Calculated properties

We ran GW (G0W0@LDA) on hexagonal diamond silicon (+0.8% uniaxial strain along [0001]) and found that its calculated VBM–CBM gap is 1.06 eV. Experimentally, unstrained Si (4-layer polytype, P63/mmc) has a band gap of 1.2 eV (optical transmission). When rock-salt InN [Fm-3m] is calculated with PW91 (remark: doubtful: so small a gap may close between the k-points), the calculated VBM–CBM gap is 0.03 eV. When InN (phase not stated) is measured, the band gap is 0.7 eV (298 K, low doping, approximate). We ran HSE06 hybrid DFT on the tin silicide SnSi3 [R3m] (+1.5% uniaxial strain along [11-20], other dimensions held) and found that its calculated VBM–CBM gap is 0.61 eV. When the calcium strontium titanium oxide CaSrTi2O6 [P4mm] is calculated with r2SCAN meta-GGA, the calculated VBM–CBM gap is 2.23 eV. When the barium scandium tantalum oxide Ba2ScTaO6 [P4/mmm] (-1.2% biaxial strain in the (001) plane) is calculated with HSE06+D3(BJ)-ATM, the calculated VBM–CBM gap is 2.40 eV. Measurements on unstrained Ba2ScTaO6 (Fm-3m) find a band gap of 4.66 eV (powder, diffuse reflectance). When a sheet of Sb2SeTe2 (+1.5% biaxial strain in its plane) is calculated with DFT (PBEsol), the calculated VBM–CBM gap is 0.65 eV. When SiGe5N8 [Pm] is calculated with r2SCAN meta-GGA, the calculated VBM–CBM gap is 3.02 eV. When the copper zirconium phosphide Cu2ZrP2 [P-3m1] is calculated with DFT-LDA, the calculated VBM–CBM gap is 0.00 eV. We ran r2SCANh on ScZnInO4 [R3m] (+2% biaxial strain in the (0001) plane) and found that its calculated VBM–CBM gap is 3.11 eV. When CdGaS2Cl [P2/m] is calculated with DFT (PBE), the calculated VBM–CBM gap is 0.69 eV. When In3AsSb2 [I4/mmm] (-4.5% biaxial strain in the (001) plane) is calculated with r2SCAN+rVV10, the calculated VBM–CBM gap is 0.00 eV. We ran DFT (PBE) on ZrSi2O6 [C2] and found that its calculated VBM–CBM gap is 5.16 eV. We ran optB88-vdW on cubic zinc sulphide and found that its calculated VBM–CBM gap is 1.88 eV. Measurements on it find a band gap of 3.6 eV (sphalerite). When the indium scandium oxide InScO3 [R3m] is calculated with DFT (PBEsol), the calculated VBM–CBM gap is 0.00 eV. We ran GW (G0W0@PBE) on gallium(III) nitride [P63/mmc] and found that its calculated VBM–CBM gap is 2.41 eV. Experimentally, GaN (adamantine) has a band gap of 3.4 eV (300 K). We ran r2SCAN meta-GGA on GeScSbSe2Te2 [I-4m2] (+1.2% uniaxial strain along [001]) and found that its calculated VBM–CBM gap is 0.00 eV. We ran HSE06 hybrid DFT on a freestanding sheet of cobalt niobium sulfide CoNbS4 (+1.5% uniaxial strain along a shortest lattice vector, other dimensions held) (remark: doubtful: the step to a band edge, which was taken from another method's bands, may not hold here) and found that its calculated VBM–CBM gap is 1.19 eV. We ran WC on the palladium nickel silicide PdNiSi4 [R-3m] (at 2.5 GPa) and found that its calculated VBM–CBM gap is 0.00 eV. We ran GW (G0W0@PBE) on KNaI2 [R-3m] (-1.5% biaxial strain in the (0001) plane) and found that its calculated VBM–CBM gap is 5.93 eV. We ran WC on Al2Cu [P-3m1] (+2% biaxial strain in the (0001) plane, other dimensions held) and found that its calculated VBM–CBM gap is 0.00 eV. Experiment gives unstrained Al2Cu (Al2Cu type, I4/mcm) a band gap of 0 eV (a metal, no gap). When intermetallic Co2PdPtNi2 [P3m1] (-0.8% uniaxial strain along [0001]) is calculated with DFT (PBEsol), the calculated VBM–CBM gap is 0.00 eV. We ran HSE06 hybrid DFT on the hafnium zirconium titanium sulfide Hf2ZrTiS8 [P2/m] and found that its calculated VBM–CBM gap is 1.15 eV. We ran DFT (PBEsol) on MoCrSi2S2 [P2/m] (remark: not the ground state) and found that its calculated VBM–CBM gap is 0.00 eV. We ran HSE06 hybrid DFT on Au2ZnSnSe4 [I-42m] and found that its calculated VBM–CBM gap is 0.00 eV. We ran HSE06 hybrid DFT on rock-salt barium telluride and found that its calculated VBM–CBM gap is 2.39 eV. When Ga2NP [P3m1] is calculated with rVV10, the calculated VBM–CBM gap is 0.00 eV. We ran DFT-LDA on zirconium titanate [Cmmm] and found that its calculated VBM–CBM gap is 2.03 eV. Measurements on ZrTiO4 (alloy, Pbcn) find a band gap of 3.65 eV (diffuse reflectance at room temperature). When YbGeP2 [P3m1] (at 2 GPa) is calculated with DFT-LDA, the calculated VBM–CBM gap is 0.00 eV. When beta-silicon carbide is calculated with DFT-LDA, the calculated VBM–CBM gap is 1.30 eV. When SiC (F-43m) is measured, the band gap is 2.2 eV (3C, 298 K). We ran PBE0 on double perovskite strontium nickel molybdate [I4/m] (remark: not the ground state) and found that its calculated VBM–CBM gap is 3.80 eV. In the lab, Sr2NiMoO6 (I4/m) shows a band gap of 2.1 eV (nanostructure, optical absorption). When MgZn4S5 [R3m] is calculated with DFT (PBE), the calculated VBM–CBM gap is 2.13 eV. When aluminium niobate [P-4m2] (at 20 GPa) is calculated with PBE0@PBE, the calculated VBM–CBM gap is 5.11 eV.